DFT results

* VTiSi₄ in Amm2, #38, (010) surface, 7.0 Å thick film: DFT-PBE work function 4.50 eV
* Al₂Ga₂P₃As in Cm, #8, (010) surface, 7.8 Å thick film: DFT-PBE surface energy 0.66 J/m²
* MoTaTeSe₃, atomically thin sheet: DFT-r2SCAN (remark: doubtful) work function 5.53 eV
* LaSiGeTaO₈ in I4̄m2, #119: MACE-MPA-0 (machine-learned potential) elastic constant C44 21.14 GPa, highest zone-centre vibration of the computed cell 840.9 cm⁻¹, energy of mixing from LaSi2TaO8 and LaGe2TaO8 in the I-4m2 structure 6.781 meV/atom, Poisson's ratio (Hill average) 0.370
* V₂TaB₆ in R3̄m, #166: DFT-PBE density 7.651 g/cm³, mean distance to the nearest neighbour 1.943 Å, lattice constant a 5.255 Å, lattice constant c 9.467 Å, mean distance from V to its 12 nearest neighbours 2.355 Å, mean distance from Ta to its 12 nearest neighbours 2.363 Å
* Sn2S2SeTe in P3m1: r2SCAN+rVV10 density of states within about 0.4 eV of the Fermi level 0.187 states/eV per atom
* BiBaO₂Cl in Cmcm, #63, (100) surface, 5.8 Å thick film: DFT-PBE (remark: doubtful: it includes the strain energy of another functional's geometry) surface energy 0.70 J/m²
* NiSi (nickel monosilicide), (100)-cut slab, thickness ~10 Å, Al replacing the outermost Si atoms: DFT (LDA) work function 4.31 eV
* ZrSSe in P6₃mc, #186: rev-vdW-DF2 (remark: doubtful) density of states within about 0.4 eV of the Fermi level 0.262 states/eV per atom
* CoGe₂ (cobalt digermanide) in P3̄m1, #164, (101̄0) surface, 13.1 Å thick film: DFT-PBE work function 4.30 eV
* orthorhombic silver indium sulfide, (010) surface, 8.2 Å thick film: DFT-r2SCAN electron affinity 4.45 eV
* zinc-blende titanium carbide, (110) surface, 8.4 Å thick film: DFT-PBE ionization potential 3.44 eV
* Sn₂Mo in P6₂22, #180, (0001) surface, 12.3 Å thick film: SCAN (remark: doubtful: it includes the strain energy of another functional's geometry) surface energy 1.15 J/m²
* B4N3P in Cm, (010) surface, 5.5 Å film: DFT-r2SCAN (remark: doubtful: the cells may differ in a second way, such as a distortion that only some of them made, so their differences needn't come from the stated change) mean distance to the nearest neighbour 1.478 Å, distance between the film's outermost nuclei 7.573 Å, shortest distance between two atoms 1.408 Å
* SrBa₃Li₂Na₂H₁₂ in P4̄m2, #115: DFT-PBE lattice constant a 5.788 Å, lattice constant c 8.181 Å
* CoMn in P6̄m2, #187, (112̄0) surface, 7.3 Å thick film: DFT-r2SCAN (remark: doubtful) density of states within about 0.2 eV of the Fermi level 1.871 states/eV per atom
* rock-salt tantalum carbide, (110) surface, 7.8 Å thick film: r2SCAN+D3(BJ) surface energy 3.97 J/m² [experimental value: TaC (phase not stated): mean surface energy 1.29 J/m² (1373 K)]
* NiPtV in Imm2, #44, (010) surface, 9.1 Å thick film: DFT-PBE density of states within about 0.2 eV of the Fermi level 1.339 states/eV per atom
* Cs2HgO2 in I4/mmm, (110) surface, 12.8 Å film: DFT-PBE surface energy 0.10 J/m²
* GaAs, (10-10) film, about 10 Å thick, with N for the outermost As: DFT-PBEsol ionization potential 4.85 eV
* Th₄O₄SeS₃ in I4mm, #107: r2SCAN+D3(BJ) mean electron mass 0.50 electron masses
* AlGa₂N₃ in P3m1, #156, neutral point defect Gaᵢ, simulation box of 36 atoms: HSE06@PBE calculated widest gap near the Fermi level 1.139 eV, calculated gap between filled and empty levels 0.890 eV, net spin moment of the cell 1 μB, largest spin moment on one atom 0.170 μB [experimental value: AlGa2N3 (alloy, P63mc): band gap 4.09 eV (film, photoluminescence peak)]
* orthorhombic calcium hydride, neutral point defect Fᵢ, simulation box of 24 atoms: DFT-PBE (remark: doubtful) net spin moment of the cell 1 μB, largest spin moment on one atom 0.092 μB
* TiGeO₄ in Cmmm, #65: DFT-PBEsol (remark: doubtful) static permittivity 66.6
* PtAgCu3 in R3m, (11-20) surface, 8.2 Å film: DFT-r2SCAN (remark: doubtful) density of states within about 0.2 eV of the Fermi level 0.431 states/eV per atom
* Nb₄Hf₂C₅ in C2, #5: DFT-PBE lattice constant a 5.578 Å, lattice constant b 9.564 Å, lattice constant c 5.569 Å
* Re₂Sn₂AsS₇ in P3m1, #156, dopants close together: PBE+D3(BJ) density of states within about 0.4 eV of the Fermi level 0.306 states/eV per atom, interaction energy of the pair (negative for attraction) 0.230 eV
* GeSb₂Se₂Te₂ in R3̄m, #166, neutral point defect Se_Te, simulation box of 28 atoms: DFT-PBEsol (remark: doubtful: the average over energy may be far from the value at the Fermi level itself, and can even change the other way) density of states within about 0.4 eV of the Fermi level 0.322 states/eV per atom
* Sb4S3Te3 in C2/m, (010) surface, 4.1 Å film: DFT-PBEsol ionization potential 4.64 eV
* GaAlN2 in P3m1: DFT-PBE lattice constant a 3.172 Å, lattice constant c 5.143 Å, density 4.621 g/cm³, mean distance to the nearest neighbour 1.922 Å, shortest distance between two atoms 1.909 Å
* NbTi₂Zr₂N₅ in Immm, #71, (010) surface, 4.4 Å thick film: DFT-PBEsol mean distance to the nearest neighbour 2.132 Å, distance between the film's outermost nuclei 2.525 Å, shortest distance between two atoms 2.106 Å
* Fe3Ge in Pm-3m, (111) surface, 6.3 Å film: DFT-r2SCAN (remark: doubtful) density of states within about 0.2 eV of the Fermi level 1.029 states/eV per atom, spin polarisation near the Fermi level -42.26 %